{"formula": "AgTlS", "sg": "P-6m2", "xc": "DFT-PBEsol", "remark": "without LO-TO splitting", "highest phonon wavenumber at q = 0 (without LO–TO splitting) [cm⁻¹]": 226}
{"formula": "scandium hafnium nitride (Sc2HfN)", "sg": "Immm, No. 71", "xc": "DFT-r2SCAN", "remark": "without LO-TO splitting", "highest phonon wavenumber at q = 0 (without LO–TO splitting) [cm⁻¹]": 503}
{"formula": "BaCu2 intermetallic", "sg": "P6/mmm, No. 191", "xc": "DFT-HSE06", "remark": "without LO-TO splitting", "highest phonon wavenumber at q = 0 (without LO–TO splitting) [cm⁻¹]": 134}
{"formula": "TiGe2", "sg": "I4/mmm", "case": "on the lattice of MoGe2", "xc": "DFT (LDA)", "remark": "without LO-TO splitting", "highest phonon wavenumber at q = 0 (without LO–TO splitting) [cm⁻¹]": 243}
{"formula": "CN3Nb2V2", "sg": "Pm, No. 6", "xc": "PET-MAD-S 1.6 (machine-learned potential)", "remark": "without LO-TO splitting", "highest phonon wavenumber at q = 0 (without LO–TO splitting) [cm⁻¹]": 714}
{"formula": "ordered PbGe0.25Sn0.75", "sg": "Amm2, No. 38", "xc": "DFT-r2SCAN", "remark": "without LO-TO splitting", "highest phonon wavenumber at q = 0 (without LO–TO splitting) [cm⁻¹]": 189}
{"formula": "aluminum arsenide (AlAs)", "sg": "P4/nmm, No. 129", "xc": "rVV10", "remark": "without LO-TO splitting", "highest phonon wavenumber at q = 0 (without LO–TO splitting) [cm⁻¹]": 377, "measured": "AlAs (zinc blende, F-43m): highest zone-centre phonon 363 cm⁻¹ (Raman)"}
{"formula": "magnesium europium arsenide (Mg2EuAs2)", "sg": "P-3m1, No. 164", "xc": "DFT-PBEsol", "remark": "without LO-TO splitting", "highest phonon wavenumber at q = 0 (without LO–TO splitting) [cm⁻¹]": 272}